{"compound": "MnRhCu6", "space_group": "Fmmm, orthorhombic", "method": "PBEsol", "net magnetic moment [μB/atom]": 0.53}
{"compound": "YFeB", "space_group": "P4/nmm, tetragonal", "method": "MS1", "net magnetic moment [μB/atom]": 0.54}
{"compound": "Cr2Te3", "space_group": "R-3, rhombohedral", "system": "on the lattice of Ti2Te3", "method": "PBEsol", "net magnetic moment [μB/atom]": 1.21, "observed": "unstrained CrTe1.5 (alloy, P-31c): saturation moment per atom 0.72 μB (5 K, magnetisation isotherm)"}
{"compound": "LaRuMnSi2", "space_group": "C2, monoclinic", "method": "HSE06", "net magnetic moment [μB/atom]": 0.71}
{"compound": "WCrSe6", "space_group": "P4/nmm, tetragonal", "method": "vdW-DF-C09", "net magnetic moment [μB/atom]": 0.10}
{"compound": "FeBiO3", "space_group": "Pm-3m", "method": "PBEsol+SOC", "remark": "not the ground state", "net magnetic moment [μB/atom]": 0.00, "observed": "FeBiO3 (perovskite): saturation moment per atom 0.01 μB (in a saturating field, 5 K, weak ferromagnetism of canted antiferromagnet, epitaxial film, SQUID magnetometry)"}
{"compound": "CuGeF4", "space_group": "C2/c, monoclinic", "method": "r²SCAN0", "net magnetic moment [μB/atom]": 0.17}
{"compound": "Ta2VO6", "space_group": "P4_2/mnm, tetragonal", "method": "r²SCANh", "remark": "not the ground state", "net magnetic moment [μB/atom]": 0.33}
{"compound": "CoFe5", "space_group": "Amm2, orthorhombic", "method": "HSE06", "net magnetic moment [μB/atom]": 2.63}
{"compound": "BaLaNiAsO6", "space_group": "Cm", "method": "HSE06", "net magnetic moment [μB/atom]": 0.20}
{"compound": "Na2CoNiO4", "space_group": "C2/m, monoclinic", "system": "+1.8% shear strain between [100] and [010]", "method": "PBEsol", "net magnetic moment [μB/atom]": 0.12}
{"compound": "CrZn", "space_group": "P4/nmm, tetragonal", "system": "spins up-down-up-down", "method": "PBEsol", "net magnetic moment [μB/atom]": 0.00}
{"compound": "CsMnFeO6", "space_group": "P-31c", "method": "TPSS", "remark": "not the ground state", "net magnetic moment [μB/atom]": 0.42}
{"compound": "Ba2CoOsO6", "space_group": "Fm-3m, cubic", "method": "HSE06", "net magnetic moment [μB/atom]": 0.50}
{"compound": "Cs2RuI6", "space_group": "Fm-3m, cubic", "method": "PBEsol", "remark": "doubtful: the smearing may have much effect on the result", "net magnetic moment [μB/atom]": 0.22}
{"compound": "ScMn6Al2Ge4", "space_group": "P-6m2, hexagonal", "system": "spins alternating (10-11) planes", "method": "r2SCAN", "net magnetic moment [μB/atom]": 0.00}
{"compound": "double perovskite Sr2CrNbO6", "system": "spins ferromagnetic", "method": "mTASK", "net magnetic moment [μB/atom]": 0.30}
{"compound": "Au2Co2TeO6", "space_group": "C2/m, monoclinic", "system": "+4.5% biaxial strain in the (010) plane, other dimensions held", "method": "HSE06", "net magnetic moment [μB/atom]": 0.55}
{"compound": "Co2Ru4Ni6Cu3", "space_group": "C2/m", "method": "HSE06", "remark": "doubtful: the run may have ended in a false, metastable or unconverged electronic or spin state", "net magnetic moment [μB/atom]": 0.69}
{"compound": "MnIr3O8", "space_group": "R-3m, rhombohedral", "system": "+2% uniaxial strain along [11-20], other dimensions held", "method": "LDA", "net magnetic moment [μB/atom]": 0.21}
{"compound": "MnGeBr4", "space_group": "C2/m", "system": "on the lattice of MnGeCl4", "method": "rVV10", "net magnetic moment [μB/atom]": 0.83}
{"compound": "TiTa3Co7Cu", "space_group": "P3m1, trigonal", "method": "r2SCAN", "net magnetic moment [μB/atom]": 0.72}
{"compound": "Y3TiO6", "space_group": "R3, rhombohedral", "method": "MS1", "net magnetic moment [μB/atom]": 0.10}
{"compound": "MgMnRu4Ga2", "space_group": "Immm, orthorhombic", "method": "OFR2", "net magnetic moment [μB/atom]": 0.24}